PET-OMat-S (machine-learned potential) gives CdAl2S4 (P-42m, tetragonal) a V/N of 23.0 Å³/atom. Experiment gives CdAl2S4 (I-4) a volume of 22.82 Å³/atom (diffraction).